Simulation summary

| compound | symmetry | system | experimental value | functional | remark | result |
|---|---|---|---|---|---|---|
| Ag2BaMgP2O8 | P-3m1 | - | - | DFT-PBEsol | - | density 5.447 g/cm³; mean distance to the nearest neighbour 1.791 Å; lattice constant a 5.333 Å; lattice constant c 7.022 Å |
| TiN (titanium nitride) | Fm-3m, No. 225 | using the HfN cell parameters | - | DFT-PBE | - | density of states within about 0.2 eV of the Fermi level 0.577 states/eV per atom; mean Fermi velocity 5.527 10⁵ m/s |
| C2Si | P3m1, No. 156 | - | - | GW (G₀W₀@PBE) | - | calculated smallest direct gap 3.992 eV |
| WSe2 (tungsten diselenide) | - | atomically thin sheet | - | AM05 | - | ionization potential 5.2 eV |
| FeLa2BiO6 | R-3, No. 148 | - | - | DFT-PBEsol | - | net moment 0.5 μB per atom |
| InGa2Al3N6 | Cm, No. 8 | under 4 GPa pressure | - | HSE06@PBE | - | calculated smallest direct gap 3.268 eV |
| tetragonal lanthanum oxychloride | P4/nmm, No. 129 | (100) biaxial strain, ε = +4.5% | - | WC | doubtful | hole mass (harmonic mean over directions) 1.504 m_e |
| W2MoS5Se | Cm | - | - | PET-MAD-S 1.6+D3(BJ) (machine-learned potential) | - | shear modulus (Hill average) 39.64 GPa; Young's modulus (Hill average) 97.55 GPa; Poisson's ratio (Hill average) 0.231 |
| SrTiO3 | P4mm | - | SrTiO3 (Pm-3m): volume 11.85 Å³/atom (diffraction) | DFT-PBEsol | - | volume 12 Å³ per atom |
| SnGe3Se2Te2 | Pm | -3% biaxial strain in the (001) plane, other dimensions held | - | DFT (LDA) | - | calculated band gap 0.0 eV |
| AgCr5O8 | Pmna, No. 53 | - | - | PBE+U | - | lattice constant a 6.108 Å; lattice constant b 6.449 Å; lattice constant c 8.079 Å |
| NiZn | P4/mmm, No. 123 | using the PdZn cell parameters | - | DFT-PBE | - | density of states within about 0.2 eV of the Fermi level 0.365 states/eV per atom; mean Fermi velocity 6.676 10⁵ m/s; largest spin moment on one atom 0.000 μB |